Simulation summary

Crystal	Symmetry	Case	experiment	Method	Remark	Result
TaNb3P4	C2	ε_[100] = -1%, uniaxial	-	GGA-PBEsol	-	atomic volume 15.5 Å^3/atom
SiO2	P6422	+1.5% biaxial strain in the (0001) plane	unstrained SiO2 (P6222): volume 13.23 Å³/atom (diffraction)	GGA-PBE	-	atomic volume 14.2 Å^3/atom
Au2SiP2	Cmcm	-	-	GGA-PBE	doubtful	density of states within about 0.2 eV of the Fermi energy 0.307 states/eV per atom
Y3PbC	Pm-3m	at the lattice parameters of La3PbC	-	WC	-	density of states within about 0.2 eV of the Fermi energy 0.593 states/eV per atom
Si4GeSn3	Cm	-	-	r²SCAN	-	atomic volume 25.5 Å^3/atom
Co2P	Fm-3m	biaxially strained by +1.5% in the (001) plane	unstrained Co2P (Pnma): volume 10.92 Å³/atom (diffraction)	GGA-PBEsol	-	atomic volume 11.3 Å^3/atom
RhPtO4	Pmmm	+1.2% biaxial strain in the (001) plane	-	GGA-PBE	-	longest Rh bond length in the first coordination shell 2.030 Å; strain perpendicular to the (001) plane -0.663 %
TiSiO4	P2	+1.5% shear deformation between [100] and [001]	-	r²SCAN	doubtful	electron effective mass 5.67 m₀
YAg2ScH8	I-4	-	-	PET-MAD-S 1.6 (machine-learned potential)	-	lowest optical-branch frequency at the BZ center (negative for an imaginary mode) 53.51 cm-1
AuPF4	Cmmm	-	-	rev-vdW-DF2	doubtful: it relaxed to a cell whose proportions differ from the given one's by over 8%	E_f -1.26 eV atom⁻¹
InGaTe2	-	sheet	-	PBE+D3	doubtful	conduction band minimum below the vacuum level 4.04 eV
K2NaV6O13	C2/m	-	-	PBE+U	-	magnetic moment 0.00 μB per atom
TaNb3C2N2	Pmm2	biaxially strained by +1.5% in the (001) plane	-	PET-OMAD-S (machine-learned potential)	-	atomic volume 11.2 Å^3/atom
Pb4S3Se	Pmmm	-2.4% biaxial strain in the (001) plane	-	r²SCAN	-	strain energy 10.96 meV per atom; average in-plane stress (tensile positive) -2.733 GPa
In3Ga2AlN6	P3m1	+3% shear strain between [11-20] and [1-100]	-	PET-OMat-S (machine-learned potential)	-	strain energy 2.912 meV per atom; shear component of the stress tensor 2.249 GPa
GaAlP2	R3m	biaxially strained by +1.5% in the (0001) plane	-	GFN1-xTB (tight binding)	-	strain energy 4.554 meV per atom; average in-plane stress (tensile positive) 2.172 GPa
Ta2O5	Cm	ε_[001] = +3%, uniaxial	unstrained Ta2O5 (rhombic): density 8.2 g/cm³	GGA-PBE	-	cell parameter a 12.77 Å; lattice parameter b 7.046 Å; c-axis lattice parameter 7.425 Å; mass per unit volume 7.838 g/cm³; nearest-neighbor distance averaged over all atoms 1.953 Å; shortest Ta–neighbor distance in the first coordination shell 1.868 Å
SrVSb2	I4/mmm	-	-	optB88-vdW	not the ground state	density of states within about 0.2 eV of the Fermi energy 0.664 states/eV per atom; spin polarisation in the vicinity of the Fermi level -19.63 %; maximum atom-resolved spin moment 0.448 μ_B
bridgmanite (MgSiO3)	Pnma	-	-	WC	doubtful: it includes the strain energy of another functional's geometry	energy difference ΔE with respect to the Pbcn phase 65.18 meV per atom
AgMo3	P4/mmm	-	-	GGA-PBEsol	-	mass per unit volume 10.43 g/cm³; nearest-neighbor distance averaged over all atoms 2.710 Å; cell parameter a 3.271 Å; c-axis lattice parameter 5.887 Å; mean distance d_avg of the 8 nearest atoms from the Ag site 2.812 Å
YSc2InN4	I4/mmm	ε_[110] = -1.6%, uniaxial	-	SevenNet-0 (machine-learned potential)	-	strain energy 2.567 meV per atom; axial stress under uniaxial loading (tensile positive) -4.002 GPa
La2CoHfO6	P4/mmm	-	-	AM05	-	theoretical bandgap energy 0.00 eV
Pt2NiCuAl5	P3m1	+0.75% uniaxial strain along [0001]	-	PET-MAD-S 1.6 (machine-learned potential)	-	atomic volume 16.4 Å^3/atom
MoReS3Se	Pm	biaxially strained by +1% in the (001) plane	-	PBE+D3(BJ)	-	atomic volume 17.9 Å^3/atom
monoclinic NaOH	-	-	-	r2SCAN+D3(BJ)	-	theoretical Eg (direct) 3.453 eV
NaBa4Bi3O	I4/mcm	ε_[001] = +3%, uniaxial	-	GGA-PBEsol	doubtful: the gap is so narrow that the bands may be inverted	harmonic average of the effective mass of holes over crystal directions 0.548 m₀
LaOCl	P4/nmm	-	-	GGA-PBEsol	-	G_Hill 38.27 GPa; E_VRH 98.99 GPa; single-crystal elastic constant C11 145.1 GPa; single-crystal elastic constant C12 51.62 GPa; single-crystal elastic constant C13 57.96 GPa
InI3	P21/c	-3% biaxial strain in the (001) plane	-	r2SCAN+D3(BJ)	-	strain energy 3.590 meV per atom; average in-plane stress (tensile positive) -0.454 GPa
HfTiO4	I-4m2	biaxially strained by -1% in the (001) plane	unstrained HfTiO4 (Pbcn): density 7.21 g/cm³	GGA-PBEsol	-	cell parameter a 3.839 Å; c-axis lattice parameter 10.17 Å; mass per unit volume 6.435 g/cm³; nearest-neighbor distance averaged over all atoms 1.973 Å; shortest O–neighbor distance in the first coordination shell 1.960 Å; longest O bond length in the first coordination shell 2.145 Å
MgZnO2	R-3m	-2.4% biaxial (0001) strain at constant perpendicular cell length	-	GGA-PBE	-	εs 14.7
Li2InSn	Fm-3m	on the lattice of Li2InPb	-	GGA-PBEsol	-	lowest optical-branch frequency at the BZ center (negative for an imaginary mode) 71.07 cm-1
1T-TiSe2	-	biaxially strained by -0.5% in the (0001) plane	unstrained TiSe2 (CdI2 type, P-3m1): a = 3.54 Å; unstrained TiSe2 (hexagonal, P-3m1): density 5.26 g/cm³	PBE+D3(BJ)	-	cell parameter a 3.464 Å; c-axis lattice parameter 5.873 Å; mass per unit volume 5.599 g/cm³; nearest-neighbor distance averaged over all atoms 2.538 Å; shortest Ti–neighbor distance in the first coordination shell 2.538 Å; longest Ti bond length in the first coordination shell 2.538 Å